First-principles data

At the PBE+D3 level, LaAlO3 [Imma] (remark: doubtful: the cell is unstable against strain in DFT) shows a bulk modulus K of 182 GPa. Experiment gives LaAlO3 (rhombohedral perovskite, R-3c) a bulk modulus of 177 GPa (XRD).
According to PET-OMat-S (machine-learned potential), orthorhombic Cu1 Mn1 Pd2 [Pmmm] (remark: not the ground state) has a bulk modulus K of 139 GPa.
At the PBE+D3(BJ) level, WMoS2Te2 [P-6m2] shows a bulk modulus K of 58 GPa.
According to SevenNet-l3i5 (machine-learned potential), hexagonal C1 Ca3 P2 Ti1 [P-6m2] has a bulk modulus K of 68 GPa.